Computed values

Formula	Symmetry	System	measured	Theory	V/N [Å³ per atom]
MgY2Co2	Immm	at 1.5 GPa	-	TM	18.9
triclinic TiSe2Cl2	P-1, triclinic	-	-	HSE06+D3	23.7
Nb4As3P	C2	-	-	DFT (PBEsol)	16.7
C3BrN	P21/m	-	-	r²SCAN+rVV10+SOC	18.2
orthorhombic PbGe5Si2	Pmm2, orthorhombic	-	-	HISS+SOC	23.4
orthorhombic yttrium zinc nickel germanide (YZnNiGe2)	F222, orthorhombic	-	-	r²SCAN+rVV10	16.6
cubic CsKGeCl6	F-43m, cubic	-	-	r²SCANh	28.4
CoPtF6	R-3	-	volume 12.46 Å³/atom (diffraction)	DFT (PBEsol)	12.4